Computed values

| Compound | Symmetry | Case | Functional | Remark | Result | experiment |
|---|---|---|---|---|---|---|
| VTaS5 | Pmm2, No. 25 | pressurized to 9 GPa | DFT-PBE | - | calculated band gap 0.00 eV | - |
| CuAu2Co | C2/m, No. 12 | +2% equibiaxial strain in (100) | DFT-r2SCAN | - | magnetic moment 0.51 μB/atom | - |
| Ti2PbSiO8 | P3m1, No. 156 | pressurized to 1 GPa | DFT-PBEsol | doubtful | hole mass (harmonic mean over directions) 2.551 m_e | - |
| CuPt-ordered InGaSb2 | R3m | -2.4% biaxial strain in the (0001) plane | DFT-PBE | without LO-TO splitting | highest zone-center phonon 201 cm-1 | - |
| ScB3N4 | Imm2 | at 3 GPa | GFN1-xTB (tight binding) | doubtful: it relaxed to a cell whose proportions differ from the given one's by over 8% | calculated smallest direct gap 0.751 eV | - |
| Zr2BiCsO6 | P4/mmm, No. 123 | - | optB88-vdW | doubtful | hole mass (harmonic mean over directions) 1.981 m_e | - |
| Ce3Ga | Pm-3m | - | DFT (LDA) | - | formation energy -0.20 eV/atom | - |
| AuCo2Sn | P-6m2 | - | PW91 | - | density of states within about 0.2 eV of the Fermi level 1.185 states/eV per atom; mean Fermi velocity 2.441 10⁵ m/s; spin polarisation near the Fermi level -65.13 %; largest spin moment on one atom 1.335 μB | - |
| MgSnO2 | P4mm, No. 99 | - | HSE06@PBE | - | calculated band gap 2.26 eV | - |
| LiMnPO4 (lithium manganese phosphate) | I-4, No. 82 | - | revPBE | - | largest spin moment on one atom 4.621 μB | LiMnPO4 (Pnma): ordered moment 4.29 μB (for Mn) |
| ZrSi4CGe4 | Cm | - | DFT-PBEsol | - | mean distance from the Zr site to its first shell of neighbours 2.158 Å | - |
| NaCl-type cesium bromide | - | -3% equibiaxial strain in (001) | PBE+D4 | - | lowest optical phonon at the zone centre (negative if imaginary) 62.71 cm⁻¹ | - |
| ordered PbSe0.6Te0.4 | C2/m, No. 12 | +1% (001) biaxial strain, out-of-plane dimension fixed | DFT-PBEsol | - | mean distance to the nearest neighbour 3.094 Å; shortest distance from Se to its first shell of neighbours 3.042 Å; longest distance from Se to its first shell of neighbours 3.126 Å | - |
| In2PAs | R3m | -2.4% biaxial strain in the (0001) plane | PET-OMAD-S (machine-learned potential) | - | energy relative to the unstrained cell 12.12 meV/atom; mean in-plane stress, positive in tension -3.113 GPa | - |
| HgMnBa2S4 | P4/mmm, No. 123 | shear strain of +4.5% between the [100] and [001] directions | revPBE | - | magnetic moment 0.53 μB/atom | - |
| TlCl (thallium chloride) | Cmcm, No. 63 | - | DFT-PBE | - | formation energy -1.02 eV/atom | TlCl (Pm-3m): formation enthalpy -204.1 kJ/mol, or -1.058 eV/atom (298 K) |
| CoFe | Cmmm | - | MACE-MPA-0 (machine-learned potential) | - | elastic Debye temperature 470.7 K | - |
| InBi2N3 | P-3m1, No. 164 | - | PET-OMat-S (machine-learned potential) | - | formation energy 0.60 eV/atom | - |
| Cu3Ag3N2 | P-4m2, No. 115 | uniaxial [110] strain of +0.75% | DFT (LDA) | - | hole mass (harmonic mean over directions) 0.257 m_e | - |
| SnZrSe4 | - | two-dimensional structure, uniaxially strained in-plane by +2%, normal to a shortest lattice vector, remaining dimensions unchanged | DFT-PBEsol | - | mean distance to the nearest neighbour 2.686 Å; height between the outermost atoms 3.167 Å; shortest distance from Zr to its first shell of neighbours 2.676 Å; longest distance from Zr to its first shell of neighbours 2.733 Å | - |
| ZnHgMgTe3 | P3m1, No. 156 | - | PET-OMAD-S (machine-learned potential) | - | bulk modulus 40 GPa | - |
| LiFeP2O7 | P21 | -1.5% biaxial strain in the (001) plane | CHGNet 0.3.0 (machine-learned potential) | - | energy relative to the unstrained cell 1.411 meV/atom; mean in-plane stress, positive in tension -1.243 GPa | - |
| Al3GaIn2P6 | P-4m2, No. 115 | -1% equibiaxial strain in (110) | PET-OMat-S (machine-learned potential) | - | volume 22.3 Å³/atom | - |
| SnF2 | P41212 | +1.6% uniaxial strain along [100] | DFT-PBE | doubtful | lattice constant c 8.574 Å; mean distance to the nearest neighbour 2.119 Å; shortest distance from Sn to its first shell of neighbours 2.119 Å | - |
| W2Ta | Fmmm, No. 69 | +1.5% (001) biaxial strain, out-of-plane dimension fixed | EAM (force field) | - | lowest optical phonon at the zone centre (negative if imaginary) 86.91 cm⁻¹ | - |
| Co2GeSi | P21 | - | DFT-PBEsol | - | volume 11.2 Å³/atom | - |
| Li9P2N | R-3m, No. 166 | +3% equibiaxial strain in (10-10) | DFT-PBEsol | - | lowest optical phonon at the zone centre (negative if imaginary) -61.49 cm⁻¹ | - |
| wurtzite SiGe | P63mc | - | DFT-PBE | - | elastic Debye temperature 449.7 K | - |
| MnFe2Pt | Pmm2 | +1.5% uniaxial strain along [010] | DFT-PBE | - | volume 13.5 Å³/atom | - |
| Mo3TiN4 | P2/m, No. 10 | -0.8% equibiaxial strain in (001) | DFT-r2SCAN | - | lattice constant a 4.894 Å; lattice constant b 2.834 Å; lattice constant c 5.644 Å; density 8.310 g/cm³; mean distance to the nearest neighbour 2.144 Å; shortest distance from Mo to its first shell of neighbours 2.147 Å | - |
| ZrSn3Se8 | P-3m1 | +1.5% uniaxial strain along [1-100] | PBE+D3(BJ) | - | energy relative to the unstrained cell 1.241 meV/atom; uniaxial stress, positive in tension 1.128 GPa | - |
| ordered Sc0.875Ga0.125N | C2/m, No. 12 | - | DFT-PBE | - | mean distance from the Ga site to its 6 nearest neighbours 2.224 Å | - |